r²SCAN+rVV10 run on HgAuSBr (Pnma) finished: magnetic moment = 0.00 μ_B/atom
r2SCAN run on tetragonal FeRbSe2 (I-4m2, no. 119) finished: magnetic moment = 0.00 μ_B/atom
r2SCAN run on hexagonal AlRuCe (P-62m, no. 189) finished: magnetic moment = 0.00 μ_B/atom
r2SCAN run on monoclinic Fe3S4 (C2/m, no. 12) finished: magnetic moment = 0.01 μ_B/atom [observed: Fe3S4 (Fd-3m): net moment = 0.534 μB/atom (at 5 K, from the saturation magnetisation, on a powder of microcrystals)]
PBE run on Sc10Al3Sn3 (P-62m) finished: magnetic moment = 0.00 μ_B/atom
r²SCAN+U run on monoclinic TcCrLiO4 (P21, no. 4) finished: magnetic moment = 0.00 μ_B/atom
r²SCAN+rVV10 run on rhombohedral perovskite RbGeI3 finished: magnetic moment = 0.00 μ_B/atom
PBE run on orthorhombic MnLi2TeO6 (Pnn2, no. 34) finished: magnetic moment = 0.00 μ_B/atom
r²SCAN+rVV10 run on rhombohedral ScAgSe2 (R-3m, no. 166) finished: magnetic moment = 0.00 μ_B/atom
r2SCAN run on tetragonal Co2Sr7O11 (I4/mmm, no. 139) (remark: the magnetic order is undecided) finished: magnetic moment = 0.24 μ_B/atom
r2SCAN run on tetragonal GaCo3Mn4C (P4/nmm, no. 129) finished: magnetic moment = 1.90 μ_B/atom
r²SCAN+U run on orthorhombic Ni2Cs3F7 (Cmmm, no. 65) finished: magnetic moment = 0.00 μ_B/atom